At the PET-MAD-S 1.6+D3(BJ) (machine-learned potential) level, Sn6GeSi5 [P3m1] shows a mean atomic volume of 27.3 Å³/atom.
According to HISS, ZrRuCoAl [F-43m] (remark: doubtful: the cell isn't fully relaxed) has a mean atomic volume of 14.3 Å³/atom.
According to EAM (force field), W7Co6 [R-3m] (biaxially strained by -1.2% in the (10-10) plane) has a mean atomic volume of 14.0 Å³/atom.
At the MACE-MPA-0 (machine-learned potential) level, Fe5Co6In [Immm] (biaxially strained by +1.6% in the (001) plane) shows a mean atomic volume of 12.5 Å³/atom.
At the PET-OMat-S (machine-learned potential) level, Zr2VCo2Cu [C2/m] shows a mean atomic volume of 14.7 Å³/atom.
According to GGA-PBEsol, InGa6As7 [R3m] (biaxially strained by -0.8% in the (0001) plane) has a mean atomic volume of 23.2 Å³/atom.
According to PET-OMAD-S (machine-learned potential), MgLaNi [C2/m] (at a pressure of 2 GPa) has a mean atomic volume of 21.5 Å³/atom.
At the PET-OMAD-S+D3(BJ) (machine-learned potential) level, bcc argon [Im-3m] (at a pressure of 6 GPa) shows a mean atomic volume of 23.5 Å³/atom.
At the DFT-LDA level, Ti3Al (trititanium aluminide) [Pm-3n] shows a mean atomic volume of 15.6 Å³/atom. Measurements on Ti3Al (P63/mmc) find a volume of 16.72 Å³/atom (300 K, diffraction).
According to GGA-PBEsol, HfZrAsP [P-6m2] has a mean atomic volume of 18.6 Å³/atom.
At the r2SCAN+D3(BJ) level, Mg2Ga2S5 [P-3m1] shows a mean atomic volume of 19.8 Å³/atom.
According to GGA-PBEsol, Fe2CoAlC [P4/mmm] has a mean atomic volume of 10.1 Å³/atom.